Simulation summary

| Compound | Space group | Case | Theory | Remark | Result | measured |
|---|---|---|---|---|---|---|
| Co-Rh compound Co2Rh | I4/mmm | (110) surface | r2SCAN | - | work function 4.92 eV | - |
| manganese(II) sulfide | P-3m1 | - | HSE06 | - | calculated least direct gap 3.49 eV | - |
| NdFeTe3 | P4/nmm | - | r2SCAN+rVV10 | - | volume 28.8 Å³/atom | - |
| germanium selenide | P213 | - | r2SCAN | - | bulk modulus 15 GPa | GeSe (Pnma): bulk modulus 37.9 GPa |
| B2Fe5Sb | I4/mcm | - | r2SCAN | - | density 7.55 g/cm³; energy above competing phases 164 meV/atom; cohesive energy 4.80 eV/atom; states at Fermi level 0.41 per eV per atom | - |
| SrAuAs (strontium gold arsenide) | P63/mmc | - | r2SCAN | - | density 8.03 g/cm³; energy above competing phases -118 meV/atom; cohesive energy 3.76 eV/atom; states at Fermi level 0.03 per eV per atom | - |
| CsMgFeH7 (cesium magnesium iron hydride) | C2 | - | r2SCAN | - | net moment 0.00 μB/atom | - |
| NdNiSb (neodymium nickel antimonide) | F-43m | - | HSE06 | 4f levels left out | calculated band gap 0.53 eV | - |
| HfVO3 (hafnium vanadium oxide) | R-3 | - | r2SCAN+U | - | volume 11.8 Å³/atom | - |
| Fe-Co-Pt compound FeCo2Pt3 | Cmmm | - | r2SCAN | - | shear modulus 94 GPa; Young's modulus 246 GPa | - |
| ScIrO4 | P21/c | - | r2SCAN | - | net moment 0.00 μB/atom | - |
| Cl9Mn5Te | P21212 | - | r2SCAN | - | energy of formation -1.45 eV/atom | - |
| Ti3MnFe2N (titanium manganese iron nitride) | Fd-3m | - | PBEsol | - | net moment 0.25 μB/atom | - |
| CaBi2ZrS6 (calcium bismuth zirconium sulfide) | C2/m | - | r2SCAN | - | density 4.59 g/cm³; energy above competing phases 22 meV/atom; cohesive energy 4.23 eV/atom | - |
| AuMoN | P-3m1 | - | r2SCAN | - | density 12.55 g/cm³; energy above competing phases 383 meV/atom; cohesive energy 4.59 eV/atom; states at Fermi level 0.67 per eV per atom | - |
| V10Si6B | P-31m | - | r2SCAN | - | volume 12.4 Å³/atom | - |
| Ge13Si4 | Fd-3m | non-spin-polarized | r2SCAN | - | volume 25.4 Å³/atom | - |
| ZnAl2SnO6 | P21 | - | r2SCAN+rVV10 | - | density 5.42 g/cm³; energy above competing phases 117 meV/atom; cohesive energy 5.51 eV/atom | - |
| Ni-Cu-Sn compound NiCu6Sn | P4/nmm | - | r2SCAN | - | energy of formation 0.01 eV/atom | - |
| Sb | Cmce | - | r2SCAN+D4 | - | energy of formation 0.04 eV/atom | Sb (amorphous, IV, explosive): formation enthalpy 2.54 kcal/mol (298 K, relative to crystalline Sb III) |
| Ti2Co2NiCuIn2 | P-4m2 | - | PBEsol | - | largest atomic moment 0.79 μB; lead of parallel spins over the best other order -12 meV per magnetic atom | - |
| N9NaSc5Ti2V | P3m1 | double counting: fixed, bands: r2scan, kelvin: 600 | r2SCAN+DMFT at 600 K with a fixed double counting | - | magnetic ions' share of the states at the poorer edge of the gap by DMFT, taken as 0 if there is no gap or a wide band sets it 0.00 % | - |
| K-Ba-Pb-Bi compound KBa3PbBi | Pmc21 | - | r2SCAN+rVV10 | - | energy of formation -0.81 eV/atom | - |
| Ag4CdCs2F26Fe6 | C2/m | - | r2SCAN | the magnetic order is undecided | largest atomic moment 3.94 μB; magnetisation 0.00 T; lead of parallel spins over the best other order -78 meV per magnetic atom | - |